DFT results

Task: estimate the Boltzmann equation in r2SCAN+rVV10 result for In₂SbP (space group I4̄2d, tetragonal).
Answer: off-diagonal fraction κOD/κL at 300 K (BTE, r2SCAN) 0.90 %, anisotropy factor κ_lat(max)/κ_lat(min) at T = 300 K from the BTE with the r2SCAN meta-GGA 1.06, smallest eigenvalue of the κL tensor at 300 K (r2SCAN-BTE) 12.87 W/(m K), mean relative spectral width of the phonon modes at 300 K from Boltzmann transport theory at the r²SCAN level 0.71 % and direction-averaged lattice contribution to the thermal conductivity at 300 K from Boltzmann transport theory at the r2SCAN level 13.39 W/(m K)

Q: What does r2SCAN+rVV10 give for the (130) facet of BaSrMgAs₂ (space group Cmc2₁, orthorhombic)?
A: The surface energy per unit area is 0.77 J m-2.

Q: What does DFT (r2SCAN) give for the (110) facet of HoMgSn (space group I4/mmm, tetragonal)?
A: The surface energy per unit area is 1.02 J m-2.

Q: What does r2SCAN+rVV10 give for chalcopyrite ZnSnSb₂ (temperature: 300)?
A: The lattice thermal conductivity along the most conductive direction at 300 K (BTE, r2SCAN) is 12.62 W/(m K), the isotope-pure κph at T = 300 K, averaged over directions (BTE, r2SCAN) is 12.67 W/(m K), the τ_4ph⁻¹/τ_tot⁻¹ for heat-carrying modes (r2SCAN-BTE, T = 300 K) is 15.3 %, the r2SCAN BTE mean free path Λ50 at 50% thermal conductivity accumulation at 300 K is 187.4 nm, the lattice thermal conductivity κa at 300 K from r2SCAN BTE calculations is 12.62 W/(m K) and the lattice thermal cond. κ_latt ∥ b (T = 300 K, r2SCAN, Boltzmann eq.) is 12.62 W/(m K).
Experiment gives ZnSnSb2 (I-42d) a thermal conductivity of 4.1 W/(m K) (polycrystal, 85% dense, 295 K, less the electrons' part, laser flash).

Task: estimate the Boltzmann equation in the hybrid HSE06 result for CuInSeS (space group I212121).
Answer: coherence (tunnelling) conductivity normalised to total κL at 300 K (HSE06 + BTE) 1.92 %, lattice thermal conductivity anisotropy κ_max/κ_min at 300 K (HSE06) 1.06, smallest principal value of the lattice thermal conductivity tensor at 300 K (HSE06) 5.46 W/(m K), mean fractional phonon linewidth ⟨Γ/ω⟩ at T = 300 K from HSE06 2.9 % and average lattice thermal conductivity at 300 K from the Boltzmann transport equation (HSE06) 5.59 W/(m K)

Q: What does HSE06+D3 give for InSbS₃ (space group Pnma, orthorhombic)?
A: The ΔEf is -0.52 eV/atom.

Q: What does hybrid DFT (HSE06) give for ZnSiAsP (space group Cc, monoclinic)?
A: The calculated band gap Eg is 1.79 eV.

Task: estimate the Eliashberg theory (on r2SCAN's linear response, with PBEsol's spin-orbit correction) result for orthorhombic W₂C.
Answer: linear specific heat coefficient γel (r2SCAN, incl. any SOC correction) 6.30 mJ/(mol K²), anisotropic Eliashberg Tc (r2SCAN, with any spin-orbit correction) 8.1 K, EPC constant λ 0.82, isotropic Eliashberg Tc 7.9 K, r2SCAN pairing gap variation over the Fermi surface, with spin-orbit correction if any 22 % and defect-free London length λL calculated with r2SCAN, including the spin-orbit correction if any 61 nm
As measured, W2C (cubic) has a superconducting temperature of 5.2 K.